## Ca₂Sb [I4/mmm], same cell size and shape as La₂Sb
AM05 results
calculated band gap: 0.0 eV

## SrTiN2 [P4/nmm]
DFT-HSE06 results
calculated band gap: 1.9 eV
experimental value: band gap = 1.63 eV (polycrystal, optical absorption edge)

## BiAgLi₂ [Fm3̄m], same cell size and shape as Li₂AgSn
DFT (LDA) results
calculated band gap: 0.0 eV

## Ag₂Te [Fm3̄m], same cell size and shape as K₂Te
r²SCAN+rVV10 results
calculated band gap: 0.0 eV
experimental value: unstrained Ag2Te (P21/c): band gap = 0.06 eV

## hexagonal GaInO₃ [P6₃/mmc]
GW (G₀W₀@PBE) results
calculated band gap: 2.9 eV
experimental value: GaInO3 (β-Ga2O3 type, C2/m): band gap = 3.3 eV (approximate)

## Al₂Hf₈C₃N₃ [P3̄m1]
DFT-PBE results
calculated band gap: 0.0 eV

## InTe-I, at 8 GPa
DFT-HSE06 results
calculated band gap: 0.0 eV
experimental value: InTe (I4/mcm) at ambient pressure: band gap = 0.22 eV (polycrystal, optical absorption)

## wurtzite AlN
PBE+D3 results
calculated band gap: 4.0 eV
experimental value: band gap = 6.2 eV (adamantine, 300 K)

## CdPbS₂ [Cm], -0.75% [001] uniaxial strain
HSE06@PBE results
calculated band gap: 1.6 eV

## rock-salt GaN
HSEsol results
calculated band gap: 1.5 eV
experimental value: GaN (wurtzite, P63mc): band gap = 3.44 eV (300 K)

## TiNbAlC [P-3m1]
optB88-vdW results
calculated band gap: 0.0 eV

## Al₂Ti₄CN [P3̄m1], at 2.5 GPa
DFT (LDA) results
calculated band gap: 0.0 eV